Computed values

Experiment gives Se0.5Te0.5 (alloy, P3121) an optical gap of 0.75 eV (approximate, nominal composition, optical absorption).
Q: What does HSE06 hybrid DFT give for TeSe in #5?
A: The calculated band gap Eg is 0.92 eV.

In the lab, bulk LiTaO3 (R3c) shows a band gap of 4.7 eV.
Task: estimate the HSE06@PBE result for the (11-20) facet of ferroelectric LiTaO3 in #161 (film 7.7 angstroms in thickness).
Answer: calculated band gap Eg 4.94 eV

Q: What does r2SCAN+D4 give for vulcanite (CuTe) in #59?
A: The calculated band gap Eg is 0.00 eV.

Q: What does HSE06 hybrid DFT give for CsLuS2 in #166?
A: The calculated band gap Eg is 2.94 eV.

Task: estimate the DFT (PBEsol) result for the (100) facet of Cu2GaBS4 in #82 (film 5.1 angstroms in thickness).
Answer: calculated band gap Eg 0.92 eV

Experiment gives Tc (P63/mmc) a band gap of 0 eV (hcp, a metal, no gap).
Task: estimate the r2SCAN meta-GGA result for hcp Tc in P63/mmc.
Answer: calculated band gap Eg 0.00 eV

Q: What does AM05 give for CaCdF4 in P4/mmm?
A: The calculated band gap Eg is 4.02 eV.

Q: What does PW91 give for the (11-20) surface of Cd2HgS2Te in P3m1 (4.3 Å film)?
A: The calculated band gap Eg is 1.80 eV.

Task: estimate the AM05 result for MgZnSi2O6 in #8.
Answer: calculated band gap Eg 3.48 eV

Task: estimate the PBE0@PBE result for Mg2PBr in #160.
Answer: calculated band gap Eg 1.85 eV

Task: estimate the HSE06@PBE result for rock salt MgS.
Answer: calculated band gap Eg 3.84 eV

As measured, MgGeO3 (Pbca) has an optical gap of 5.68 eV (polycrystal, 295 K, diffuse reflectance).
Task: estimate the HSEsol result for ilmenite-type MgGeO3 in R-3.
Answer: calculated band gap Eg 5.82 eV

Q: What does r2SCAN+rVV10 give for the (10-10) surface of TaNb2N3 in P-62m (13.4 Å film)?
A: The calculated band gap Eg is 0.00 eV.

Q: What does SCAN give for a (11-20) slab of TaN (ca. 10 Å thick, outermost tantalum exchanged for molybdenum)?
A: The calculated band gap Eg is 0.00 eV.

Experiment gives Si0.5Ge0.5 (alloy, amorphous) an optical gap of 1.43 eV (film, hydrogenated a-Si,Ge:H, about 50 at.% Ge, magnetron sputtered, Tauc plot).
Q: What does DFT (PBE) give for the (10-10) facet of SiGe in #186 (H-passivated thin film, t = 10.2 Å)?
A: The calculated band gap Eg is 0.72 eV.

Measurements on MgGeN2 (Pna21) find a band gap of 4.28 eV (film, optical transmittance).
Q: What does PBE0@PBE give for the (010) facet of wurtzite-derived MgGeN2 (film 10.0 angstroms in thickness)?
A: The calculated band gap Eg is 4.15 eV.

Task: estimate the HSE06@PBE result for RbAlHf2S4O2 in #65.
Answer: calculated band gap Eg 1.53 eV

Q: What does PBE0@PBE give for CdMg2O3 in #8?
A: The calculated band gap Eg is 3.55 eV.

Experimentally, bulk Sb2Se3 (orthorhombic, (Sb2Se3)n ribbons along c, Pnma) has a band gap of 1.29 eV (single crystal, 300 K, optical absorption).
Q: What does DFT-LDA give for a sheet of Sb2Se3 in Pnma (1 layer)?
A: The calculated band gap Eg is 0.74 eV.

Task: estimate the DFT (PBEsol) result for Al2In2AsSb3 in Amm2.
Answer: calculated band gap Eg 0.00 eV

Experiment gives ZrTiO4 (alloy, Pbcn) a band gap of 3.65 eV (diffuse reflectance at room temperature).
Task: estimate the DFT (PBEsol) result for ZrTiO4 in #12.
Answer: calculated band gap Eg 3.31 eV

Measurements on CrSi2 (P6422) find a band gap of 0.35 eV (C40, thermal gap, resistivity and Hall effect).
Q: What does DFT-LDA give for C40 CrSi2?
A: The calculated band gap Eg is 0.30 eV.

Task: estimate the DFT (PBE) result for the (010) facet of Zr2TiNbN4 in #12 (film 7.9 angstroms in thickness).
Answer: calculated band gap Eg 0.00 eV

Q: What does MS2 give for the (010) facet of RbBSe3 in #14 (film 18.4 angstroms in thickness)?
A: The calculated band gap Eg is 2.13 eV.